Crystal, Symmetry, System, Functional, Remark, Compression modulus [GPa], measured
Ta4Mo3W, P4/mmm, -, PET-OMAD-S (machine-learned potential), -, 219, -
GaCuSO, R3m, -, DFT (PBEsol), -, 104, -
Co2MnPd, P4/nmm, -, DFT-LDA, -, 229, -
BeZn3S3Se, Cm, -, PET-OMAD-S+D3(BJ) (machine-learned potential), -, 81, -
HfZrTiN3, P21/m, -, PET-MAD-S 1.6 (machine-learned potential), -, 223, -
Co4Ga3Al, R-3m, -, DFT (r2SCAN), -, 202, -
Lu2InGaC2O2, P3m1, -, SevenNet-0+D3(BJ) (machine-learned potential), -, 152, -
Fe2NiAl3, P4/mmm, -, PET-OMat-S (machine-learned potential), -, 166, -
SrCu3Ge4O12, Im-3, -, DFT (r2SCAN), doubtful: two programs disagree under PBEsol, 228, -
rock-salt PuAs, -, -, DFT (PBEsol), -, 86, bulk modulus 69 GPa
LuCr4Cu3O12, Im-3, -, SevenNet-0 (machine-learned potential), -, 204, -
Mg3Be4STe6, R3m, -, MACE-MPA-0 (machine-learned potential), -, 54, -
KCdFBrCl, P1, -, PET-MAD-S 1.6 (machine-learned potential), -, 15, -
Pt4NiCu5, C2/m, -, EAM (force field), -, 178, -
CuCoSnSe4, Imma, lattice fixed to that of CuCoSnS4, PET-OMat-S (machine-learned potential), -, 144, -
fcc Cu, -, -, MEAM (force field), -, 142, bulk modulus 131 GPa (approximate)
A15 V3Sn, Pm-3n, -, DFT (r2SCAN), -, 176, -
Cd2Al2Se3Te2, P-3m1, -, PET-OMAD-S+D3(BJ) (machine-learned potential), -, 45, -
SrAsP2, P-1, -, DFT (PBEsol), -, 49, -
Mg2CoAl, P63/mmc, -, SevenNet-l3i5 (machine-learned potential), -, 80, -
ScTiO3, Pmn21, -, MACE-MPA-0+D3(BJ) (machine-learned potential), -, 189, -
TlScF6, R-3, -, SevenNet-0 (machine-learned potential), doubtful: it relaxed to a cell whose proportions differ from the given one's by over 8%, 29, -
TlSbF6, R-3m, C2/m symmetry prior to optimization, DFT (PBEsol), -, 19, -
Ti3Co4Rh, R-3m, -, PET-OMat-S (machine-learned potential), -, 181, -
In8N2AsP3Sb2, C2, -, SevenNet-0 (machine-learned potential), -, 54, -
TaCuTe5, Cmcm, -, rVV10, -, 30, -
Hf4MnPd3, P4/mmm, lattice fixed to that of Ti4MnPd3, DFT (PBEsol), -, 300, -
La2Hf2O7, C2/m, -, MACE-MPA-0 (machine-learned potential), -, 95, -
NaLi2YP2, P-3m1, on the lattice of NaLi2AcP2, MACE-MPA-0 (machine-learned potential), -, 21, -
VMnGaC, P63mc, -, MACE-MPA-0 (machine-learned potential), -, 170, -
ScOBr, Pmmn, -, rVV10, -, 40, -
AlAs, Pa-3, on the lattice of GaAs, DFT (r2SCAN), -, 75, "unstrained AlAs (zincblende, F-43m): bulk modulus 77 GPa"